formula  space group  system  experiment  functional  result
rock-salt AgCl  Fm-3m  -  Poisson's ratio = 0.414 (isotropic average of measured elastic constants), longitudinal speed of sound = 3.114 km/s (rock salt, 295 K, Hill average of single-crystal elastic constants, ultrasonic pulse), transverse speed of sound = 1.194 km/s (rock salt, 295 K, Hill average of single-crystal elastic constants, ultrasonic pulse), Debye temperature = 183 K (298 K, calorimetric, fitted to room-temperature data)  PET-OMAD-S (machine-learned potential)  ν_VRH 0.429; polycrystalline longitudinal sound velocity 3.296 km/s; polycrystalline shear wave velocity 1.163 km/s; elastic Debye temperature θ_D 144.6 K
half-Heusler LiZnAs  -  -  -  GGA-PBEsol  ν_VRH 0.207; polycrystalline longitudinal sound velocity 4.975 km/s; polycrystalline shear wave velocity 3.023 km/s; elastic Debye temperature θ_D 387.0 K
antiperovskite CdCNi3  -  -  Debye temperature = 352 K (cubic anti-perovskite)  GGA-PBEsol  ν_VRH 0.348; polycrystalline longitudinal sound velocity 5.823 km/s; polycrystalline shear wave velocity 2.812 km/s; elastic Debye temperature θ_D 422.2 K
cubic perovskite CsHgF3  -  -  -  GGA-PBEsol  ν_VRH 0.363; polycrystalline longitudinal sound velocity 3.487 km/s; polycrystalline shear wave velocity 1.617 km/s; elastic Debye temperature θ_D 202.5 K
rock-salt TlBr  Fm-3m  -  TlBr (CsCl type, Pm-3m): transverse speed of sound = 1.096 km/s (single crystal, 298 K, Hill average of single-crystal constants, ultrasonic pulse); TlBr (Pm-3m): Poisson's ratio = 0.33, longitudinal speed of sound = 2.13 km/s (298 K), Debye temperature = 114 K (from elastic constants)  GGA-PBEsol  ν_VRH 0.345; polycrystalline longitudinal sound velocity 2.157 km/s; polycrystalline shear wave velocity 1.050 km/s; elastic Debye temperature θ_D 107.3 K
half-Heusler MgCuSb  F-43m  -  -  GGA-PBEsol  ν_VRH 0.271; polycrystalline longitudinal sound velocity 4.657 km/s; polycrystalline shear wave velocity 2.611 km/s; elastic Debye temperature θ_D 321.2 K
NaTl-type LiGa  -  -  -  GGA-PBEsol  ν_VRH 0.228; polycrystalline longitudinal sound velocity 4.545 km/s; polycrystalline shear wave velocity 2.696 km/s; elastic Debye temperature θ_D 364.0 K
A15 Mo3Si  Pm-3n  -  -  GGA-PBEsol  ν_VRH 0.279; polycrystalline longitudinal sound velocity 7.065 km/s
B2 IrAl  -  P = 10 GPa  -  GGA-PBE  ν_VRH 0.327; polycrystalline longitudinal sound velocity 5.500 km/s; polycrystalline shear wave velocity 2.788 km/s; elastic Debye temperature θ_D 393.8 K
rock-salt NaCl  Fm-3m  -  Poisson's ratio = 0.255 (rock salt, 295 K, Hill average of measured single-crystal constants, ultrasonic pulse), longitudinal speed of sound = 4.6 km/s (halite), transverse speed of sound = 2.63 km/s (halite, isotropic polycrystalline average), Debye temperature = 281 K (rock salt)  GGA-PBE  ν_VRH 0.250; polycrystalline longitudinal sound velocity 4.520 km/s; polycrystalline shear wave velocity 2.610 km/s; elastic Debye temperature θ_D 302.6 K
cubic Laves phase LuAl2  -  -  Debye temperature = 384 K (calorimetric, low-temperature heat capacity)  GGA-PBEsol  ν_VRH 0.197; polycrystalline longitudinal sound velocity 5.155 km/s; polycrystalline shear wave velocity 3.168 km/s; elastic Debye temperature θ_D 391.0 K
B1 LiH  -  -  Poisson's ratio = 0.089 (polycrystal, 298 K, 7Li isotope, Voigt average of single-crystal constants, ultrasound), longitudinal speed of sound = 10.05 km/s (polycrystal, 298 K, 7Li isotope, ultrasound), transverse speed of sound = 6.7 km/s (polycrystal, 298 K, 7Li isotope, shock waves), Debye temperature = 936 K (0 to 298 K, calorimetric, average over temperature range)  PET-OMAD-S (machine-learned potential)  ν_VRH 0.124; polycrystalline longitudinal sound velocity 10.18 km/s; polycrystalline shear wave velocity 6.668 km/s; elastic Debye temperature θ_D 1097 K
LaIn3  Pm-3m  -  Debye temperature = 170 K (AuCu3 type, calorimetric, specific heat)  GGA-PBEsol  ν_VRH 0.263; polycrystalline longitudinal sound velocity 3.658 km/s; polycrystalline shear wave velocity 2.075 km/s; elastic Debye temperature θ_D 231.8 K
antiperovskite Ca3NBi  Pm-3m  -  -  GGA-PBEsol  ν_VRH 0.165; polycrystalline longitudinal sound velocity 5.038 km/s; polycrystalline shear wave velocity 3.190 km/s; elastic Debye temperature θ_D 368.4 K
fcc Sr  -  -  Poisson's ratio = 0.28 (α (A1), 298 K)  PET-OMAD-S (machine-learned potential)  ν_VRH 0.267
antifluorite Na2Se  Fm-3m  -  -  GGA-PBEsol  ν_VRH 0.247; polycrystalline longitudinal sound velocity 4.163 km/s; polycrystalline shear wave velocity 2.414 km/s; elastic Debye temperature θ_D 269.4 K
zinc-blende GaN  F-43m  -  Knoop hardness = 1830 kgf/mm² (zincblende); GaN (P63mc): Poisson's ratio = 0.183 (298 K), longitudinal speed of sound = 7.8 km/s (from the single-crystal elastic constants), transverse speed of sound = 4.444 km/s (single crystal, average of measured single-crystal elastic constants); GaN (wurtzite, P63mc): Debye temperature = 600 K  GGA-PBEsol  ν_VRH 0.261; empirically estimated Vickers hardness 16.14 GPa; polycrystalline longitudinal sound velocity 7.355 km/s; polycrystalline shear wave velocity 4.181 km/s; elastic Debye temperature θ_D 615.4 K
rock-salt RbCl  Fm-3m  -  Poisson's ratio = 0.297 (rock salt, 295 K, Hill average from single-crystal stiffnesses, ultrasonic pulse), longitudinal speed of sound = 3.07 km/s (rock salt, 298 K, Hill average from single-crystal stiffnesses, ultrasonic pulse), transverse speed of sound = 1.66 km/s (at 298 K), Debye temperature = 165 K (calorimetric, low-temperature limit)  GGA-PBEsol  ν_VRH 0.283; polycrystalline longitudinal sound velocity 3.110 km/s; polycrystalline shear wave velocity 1.710 km/s; elastic Debye temperature θ_D 173.5 K
BeTe  F-43m  -  -  PET-OMAD-S (machine-learned potential)  ν_VRH 0.230; polycrystalline longitudinal sound velocity 4.623 km/s; polycrystalline shear wave velocity 2.739 km/s; elastic Debye temperature θ_D 321.7 K
zinc-blende InP  F-43m  uniaxially strained by -1.2% along [111]  InP (zincblende, F-43m): Poisson's ratio = 0.369 (single crystal, 300 K, stress and transverse strain within {111} plane, from measured elastic constants, ultrasonic wave velocities); unstrained InP (F-43m): Debye temperature = 425 K; unstrained InP (zincblende, F-43m): longitudinal speed of sound = 5.13 km/s (300 K), transverse speed of sound = 3.1 km/s (300 K)  GGA-PBEsol  ν_VRH 0.298; polycrystalline longitudinal sound velocity 4.816 km/s; polycrystalline shear wave velocity 2.584 km/s; elastic Debye temperature θ_D 292.8 K
NaCl-type KBr  -  -  Poisson's ratio = 0.272 (rock salt, 293 K, Hill average of single-crystal constants, resonance), longitudinal speed of sound = 3.075 km/s (isotropic speed), transverse speed of sound = 1.696 km/s (rock salt, single crystal, 300 K, Hill average of single-crystal constants, ultrasonic pulse), Debye temperature = 173 K (single crystal)  GGA-PBEsol  ν_VRH 0.276; polycrystalline longitudinal sound velocity 3.066 km/s; polycrystalline shear wave velocity 1.706 km/s; elastic Debye temperature θ_D 172.5 K
HfMo2  Fd-3m  -  -  GGA-PBEsol  ν_VRH 0.352; polycrystalline longitudinal sound velocity 5.105 km/s; polycrystalline shear wave velocity 2.437 km/s; elastic Debye temperature θ_D 314.2 K
alpha-Sn  -  P = 4 GPa  Sn (I41/amd) at ambient pressure: transverse speed of sound = 1.67 km/s (298 K); Sn (beta (white tin), I41/amd) at ambient pressure: Poisson's ratio = 0.33; Sn (gray, Fd-3m) at ambient pressure: Debye temperature = 210 K (calorimetric, low-temperature limit); Sn (phase not stated) at ambient pressure: longitudinal speed of sound = 3.32 km/s (plate (bulk) velocity)  GGA-PBEsol  ν_VRH 0.335; polycrystalline longitudinal sound velocity 3.853 km/s; polycrystalline shear wave velocity 1.921 km/s; elastic Debye temperature θ_D 201.5 K
TiMo3  Cmmm  -  -  r2SCAN meta-GGA  ν_VRH 0.312; polycrystalline longitudinal sound velocity 6.319 km/s; polycrystalline shear wave velocity 3.303 km/s; elastic Debye temperature θ_D 439.1 K
half-Heusler LiInGe  F-43m  -  -  GGA-PBEsol  ν_VRH 0.199; polycrystalline longitudinal sound velocity 4.326 km/s; polycrystalline shear wave velocity 2.652 km/s; elastic Debye temperature θ_D 317.3 K
cubic Laves phase SrPd2  Fd-3m  -  -  GGA-PBEsol  ν_VRH 0.326; polycrystalline longitudinal sound velocity 4.193 km/s; polycrystalline shear wave velocity 2.132 km/s; elastic Debye temperature θ_D 263.8 K
CsCl-type ScZn  -  -  -  GGA-PBEsol  ν_VRH 0.261; polycrystalline longitudinal sound velocity 5.372 km/s; polycrystalline shear wave velocity 3.054 km/s; elastic Debye temperature θ_D 385.6 K
zinc-blende ZnSe  -  P = 2 GPa  ZnSe (F-43m) at ambient pressure: Poisson's ratio = 0.28 (polycrystal, CVD), longitudinal speed of sound = 4.37 km/s, transverse speed of sound = 2.46 km/s; ZnSe (cubic, F-43m) at ambient pressure: Debye temperature = 270 K (single crystal)  GGA-PBE  ν_VRH 0.317; polycrystalline longitudinal sound velocity 4.401 km/s; polycrystalline shear wave velocity 2.279 km/s; elastic Debye temperature θ_D 267.6 K
W2AgPt  Pmm2  -  -  r2SCAN meta-GGA  ν_VRH 0.351; polycrystalline longitudinal sound velocity 4.599 km/s; polycrystalline shear wave velocity 2.202 km/s; elastic Debye temperature θ_D 294.7 K
sylvite (KCl)  -  -  Poisson's ratio = 0.27 (sylvite, isotropic polycrystal average), longitudinal speed of sound = 3.88 km/s (sylvite), transverse speed of sound = 2.183 km/s (rock salt, single crystal, 297 K, Hill average of single-crystal elastic constants, resonance), Debye temperature = 230 K (low-temperature value)  GGA-PBEsol  ν_VRH 0.273; polycrystalline longitudinal sound velocity 3.968 km/s; polycrystalline shear wave velocity 2.219 km/s; elastic Debye temperature θ_D 235.4 K
cubic LiI  -  -  Poisson's ratio = 0.261 (rock salt, single crystal, 295 K, Hill average of single-crystal constants, ultrasonic pulse), longitudinal speed of sound = 2.844 km/s (NaCl structure, polycrystal, derived from elastic constants and density, VRH average), transverse speed of sound = 1.609 km/s (NaCl structure, polycrystal, derived from elastic constants and density, VRH average), Debye temperature = 178 K (rocksalt, from elastic constants, low-temperature limit)  GGA-PBEsol  ν_VRH 0.228; polycrystalline longitudinal sound velocity 3.145 km/s; polycrystalline shear wave velocity 1.866 km/s; elastic Debye temperature θ_D 208.5 K
rock-salt TlCl  -  -  TlCl (CsCl type, Pm-3m): Poisson's ratio = 0.33 (300 K, Hill average from single-crystal constants, ultrasonic pulse)  GGA-PBE  ν_VRH 0.327